Computed values

compound & space group & theory & remark & result & measured \\
\hline
Mn1 Pd1 & P4/mmm & DFT-r2SCAN & the magnetic order is undecided & max. atomic moment 4.09 μB; saturation magnetization 0.05 T; Fermi-level spin polarization magnitude 33 %; energy gain of the FM state over the most stable alternative spin configuration -105 meV per magnetic atom & Mn1 Pd1 (CuAuI type, P4/mmm): ordered moment 4.4 μB (for Mn, 298 K, neutron diffraction) \\
Bi2NiO5 & P21/c & r2SCAN+U+rVV10 & the magnetic order is undecided & max. atomic moment 1.67 μB; saturation magnetization 0.21 T; energy gain of the FM state over the most stable alternative spin configuration 0.0 meV per magnetic atom & - \\
Co2PdZn2 & I4/mmm & DFT-PBEsol & - & max. atomic moment 1.44 μB; saturation magnetization 0.00 T; Fermi-level spin polarization magnitude 0.00 %; energy gain of the FM state over the most stable alternative spin configuration -11 meV per magnetic atom & - \\
LaCr3As3 & P21/m & r2SCAN+rVV10 & - & max. atomic moment 3.44 μB; saturation magnetization 0.00 T; Fermi-level spin polarization magnitude 0.00 %; energy gain of the FM state over the most stable alternative spin configuration -105 meV per magnetic atom & - \\
Al2 Fe1 Ge1 & Immm & DFT-r2SCAN & - & max. atomic moment 1.82 μB; saturation magnetization 0.00 T; Fermi-level spin polarization magnitude 0.00 %; energy gain of the FM state over the most stable alternative spin configuration -106.9 meV per magnetic atom & - \\
FeNi & Pmma & DFT-r2SCAN & - & max. atomic moment 3.02 μB; saturation magnetization 1.87 T; Fermi-level spin polarization magnitude 47 %; energy gain of the FM state over the most stable alternative spin configuration 75 meV per magnetic atom & Fe0.5Ni0.5 (alloy, Fm-3m): ordered moment 2.6 μB (for Fe, neutron diffraction and magnetometry); FeNi (Fm-3m): saturation magnetisation 1.6 T (nominal composition, typical value) \\
MnFeIn2O6 & P21/c & DFT-r2SCAN & - & max. atomic moment 3.83 μB; saturation magnetization 0.00 T; energy gain of the FM state over the most stable alternative spin configuration -112 meV per magnetic atom & - \\
Ba2 Mo1 O6 Zr1 & Cm & r2SCAN+U & - & max. atomic moment 1.08 μB; saturation magnetization 0.00 T; energy gain of the FM state over the most stable alternative spin configuration -48 meV per magnetic atom & - \\
Ba1 Co4 Pt2 & P$\bar{3}$ & DFT-r2SCAN & the magnetic order is undecided & max. atomic moment 2.03 μB; saturation magnetization 0.71 T; Fermi-level spin polarization magnitude 62 %; energy gain of the FM state over the most stable alternative spin configuration 0.0 meV per magnetic atom & - \\
Fe1 Mn2 O6 Re1 & R3 & r2SCAN+U & - & max. atomic moment 4.08 μB; saturation magnetization 0.00 T; energy gain of the FM state over the most stable alternative spin configuration -39 meV per magnetic atom & Fe1 Mn2 O6 Re1 (P21/c): ordered moment 4.86 μB (for Fe, 1.5 K, neutron powder diffraction), saturation moment per atom 0.5 μB (magnetisation) \\
Ga2 Rh1 V1 & Fm$\bar{3}$m & DFT-r2SCAN & - & max. atomic moment 2.20 μB; saturation magnetization 0.55 T; Fermi-level spin polarization magnitude 25 %; energy gain of the FM state over the most stable alternative spin configuration 144 meV per magnetic atom & - \\
As2 Cu11 O16 & P$\bar{1}$ & r2SCANh & - & max. atomic moment 0.75 μB; saturation magnetization 0.04 T; energy gain of the FM state over the most stable alternative spin configuration -24 meV per magnetic atom & - \\
Mg4NiO5 & I4/m & r2SCAN+U & - & max. atomic moment 1.68 μB; saturation magnetization 0.00 T; energy gain of the FM state over the most stable alternative spin configuration -47 meV per magnetic atom & - \\
Ge1 Ti5 & P2$_1$/m & DFT-r2SCAN & - & max. atomic moment 0.53 μB; saturation magnetization 0.00 T; Fermi-level spin polarization magnitude 0.00 %; energy gain of the FM state over the most stable alternative spin configuration -8 meV per magnetic atom & - \\
Cr1 Pt4 V1 & Pmmn & DFT-PBEsol & - & max. atomic moment 1.87 μB; saturation magnetization 0.00 T; Fermi-level spin polarization magnitude 0.00 %; energy gain of the FM state over the most stable alternative spin configuration -28 meV per magnetic atom & - \\
Si3 Ti7 & P$\bar{1}$ & DFT-r2SCAN & - & max. atomic moment 0.33 μB; saturation magnetization 0.00 T; Fermi-level spin polarization magnitude 0.00 %; energy gain of the FM state over the most stable alternative spin configuration -5 meV per magnetic atom & - \\
Mo3 Te5 & R$\bar{3}$m & r2SCAN+rVV10 & the magnetic order is undecided & max. atomic moment 0.27 μB; saturation magnetization 0.01 T; Fermi-level spin polarization magnitude 85 %; energy gain of the FM state over the most stable alternative spin configuration 1 meV per magnetic atom & - \\
In5 Sr1 V3 & P$\bar{1}$ & DFT-r2SCAN & - & max. atomic moment 1.70 μB; saturation magnetization 0.00 T; Fermi-level spin polarization magnitude 0.00 % & - \\
Fe4 N4 Na1 & P1 & DFT-r2SCAN & - & max. atomic moment 3.17 μB; saturation magnetization 0.00 T & - \\
La2 O9 Tc3 & Pmma & DFT-HSE06 & - & max. atomic moment 1.55 μB; saturation magnetization 0.00 T; energy gain of the FM state over the most stable alternative spin configuration -238 meV per magnetic atom & - \\
As2 Co1 Ru1 Ti1 V1 & P2$_1$/m & DFT-r2SCAN & - & max. atomic moment 1.76 μB; saturation magnetization 0.00 T; Fermi-level spin polarization magnitude 0.00 % & - \\
Fe4 Sc1 Si2 & Pnnm & DFT-r2SCAN & - & max. atomic moment 2.43 μB; saturation magnetization 0.00 T; Fermi-level spin polarization magnitude 0.00 %; energy gain of the FM state over the most stable alternative spin configuration -7 meV per magnetic atom & - \\
Co1 Mo1 & P4/mmm & DFT-r2SCAN & - & max. atomic moment 1.48 μB; saturation magnetization 0.00 T; Fermi-level spin polarization magnitude 0.00 %; energy gain of the FM state over the most stable alternative spin configuration -161 meV per magnetic atom & - \\
Ge2 Ni1 O5 & Cm & r2SCAN+U & - & max. atomic moment 1.70 μB; saturation magnetization 0.00 T; energy gain of the FM state over the most stable alternative spin configuration -4 meV per magnetic atom & - \\